| Compound | Symmetry | System | experiment | Functional | Remark | Result |
|---|---|---|---|---|---|---|
| LiMnRhO₄ | Imma | -2% [100] uniaxial strain | - | PET-OMat-S (machine-learned potential) | - | energy relative to the unstrained cell 2.428 meV/atom; uniaxial stress, positive in tension -3.706 GPa |
| TiPt₂S₂Se₄ | - | 2D form, +2% uniaxial strain along the shortest lattice vector | - | DFT (r2SCAN) | - | hole mass (harmonic mean over directions) 0.400 m_e; energy relative to the unstrained cell 3.437 meV/atom; uniaxial stress, positive in tension 1.556 N/m |
| ordered In₀.₇₅Al₀.₂₅As | Cm | Cm atomic arrangement with 46% mixed pairs | - | DFT (r2SCAN) | - | volume 26.9 Å³/atom |
| face-centered cubic Ag | - | - | - | DFT (PBE) | doubtful | density of states within about 0.2 eV of the Fermi level 0.275 states/eV per atom |
| InP₃O₉ | Cc | +0.8% (001) biaxial strain | - | DFT (PBE) | - | longest distance from P to its first shell of neighbours 1.614 Å; strain normal to the (001) plane -0.557 % |
| Ge₃C₅ | Cm | pressure: 1.5 GPa | - | rev-vdW-DF2 | doubtful: the gap is so narrow that the bands may be crossed or inverted | theoretical band gap 0.06 eV |
| C | Fd-3m | +3% (001) biaxial strain | unstrained C (Fd-3m): volume = 5.67 Å³/atom (diffraction) | AIREBO (force field) | - | volume 5.9 Å³/atom |
| In3P2As | Pmm2 | +2% biaxial strain in the (001) plane | - | DFT (r2SCAN) | - | energy relative to the unstrained cell 5.646 meV/atom; mean in-plane stress, positive in tension 1.673 GPa |
| Lu2YAlO6 | I4/m | - | - | DFT (PBEsol) | - | formation energy -3.20 eV/atom |
| Y₂ZrO₅ | C2/c | - | - | WC | - | mean electron effective mass 2.41 m_e |
| Fe2NiB3 | Cmcm | - | - | DFT (PBE) | - | lattice constant a 2.866 Å; lattice constant b 7.310 Å; lattice constant c 9.093 Å; density 7.072 g/cm³; mean distance to the nearest neighbour 1.964 Å; shortest distance from B to its first shell of neighbours 1.806 Å |
| Nb | I4/mmm | - | - | MACE-MPA-0 (machine-learned potential) | - | highest zone-centre vibration of the computed cell 161.7 cm⁻¹ |
| Cu₂ZnSnSSe₃ | Cm | +3% (001) biaxial strain | - | PBEsol+D3(BJ) | - | volume 21.5 Å³/atom |
| 2H-AuAlO2 | P63/mmc | -1% biaxial strain in the (0001) plane | - | DFT (PBEsol) | - | energy relative to the unstrained cell 3.014 meV/atom; mean in-plane stress, positive in tension -3.946 GPa; hole mass (harmonic mean over directions) 1.508 m_e |
| TiMoSi₄ | F222 | +1% [100] uniaxial strain | - | DFT (PBEsol) | - | density of states within about 0.2 eV of the Fermi level 0.374 states/eV per atom; energy relative to the unstrained cell 1.462 meV/atom; uniaxial stress, positive in tension 3.687 GPa |
| Sn3N4 | I-43d | - | Sn3N4 (γ, spinel, Fd-3m): bulk modulus = 149 GPa (equation of state) | PET-OMAD-S (machine-learned potential) | - | bulk modulus 95 GPa |
| Tm₂Mn₃Ni₉P₇ | P-6 | - | - | DFT (PBE) | - | volume 12.3 Å³/atom |
| BaCoSO | Cmcm | - | - | DFT (PBE) | - | volume 19.5 Å³/atom |
| Ag₂AuNbO₄ | P-6m2 | - | - | SCAN | - | theoretical band gap 0.00 eV |
| Mg₂LaTe₃F | P-6m2 | (0001) plane strained biaxially by +2.4%, remaining dimensions unchanged | - | DFT (PBEsol) | - | static dielectric constant 23.1 |
| Al4P2AsSb | Cm | -3% uniaxial strain along [010] | - | DFT (PBE) | - | volume 23.3 Å³/atom |
| MnFeNi | P3m1 | - | - | DFT (PBEsol) | - | volume 10.3 Å³/atom |
| LaOs₃Pb₂ | P6/mmm | - | - | PET-OMat-S (machine-learned potential) | - | shear modulus (Hill average) 38.45 GPa; Young's modulus (Hill average) 105.7 GPa; elastic constant C11 176.5 GPa; elastic constant C12 103.2 GPa; elastic constant C13 120.4 GPa; elastic constant C33 236.0 GPa |
| FeZr₂O₅ | Cmcm | - | - | PBE+U | - | volume 14.1 Å³/atom |
| HfTi₂N₃ | C2/m | - | - | DFT (PBEsol) | doubtful: it includes the strain energy of another functional's geometry | energy relative to the P2/m order -2.999 meV/atom |
| Ti₃Cr₃S | Cm | +1.6% (010) biaxial strain | - | DFT (LDA) | - | volume 13.4 Å³/atom |
| simple cubic Bi | - | - | Bi (R-3m): Poisson's ratio = 0.33 (polycrystal, 295 K) | AM05 | - | elastic constant C44 4.60 GPa; Poisson's ratio (Hill average) 0.348 |
| ordered Hf₀.₈Zr₀.₂S₂ | - | 2D form, +1% in-plane uniaxial strain perpendicular to the shortest lattice vector | - | DFT (LDA) | - | lattice constant a 3.568 Å; lattice constant b 31.23 Å; mean distance to the nearest neighbour 2.514 Å; height between the outermost atoms 2.875 Å; shortest distance from Zr to its first shell of neighbours 2.526 Å; longest distance from Zr to its first shell of neighbours 2.540 Å |
| rutile-type SiO₂ | - | - | optical gap = 8.75 eV (single crystal, 290 K, optical absorption threshold) | PBE0@PBE | - | theoretical band gap 7.90 eV |
| MoAsI | P-6m2 | pressure: 1.5 GPa | - | DFT (LDA) | - | density of states within about 0.2 eV of the Fermi level 0.753 states/eV per atom |
| Mo₂ZrN₃ | P-3m1 | - | - | DFT (PBE) | - | lattice constant a 2.998 Å; lattice constant c 16.58 Å; density 8.369 g/cm³; mean distance to the nearest neighbour 2.177 Å; shortest distance from N to its first shell of neighbours 2.128 Å; longest distance from N to its first shell of neighbours 2.335 Å |
| WAs₂ | C2/m | +1.5% [100] uniaxial strain | - | DFT (PBE) | - | volume 17.5 Å³/atom |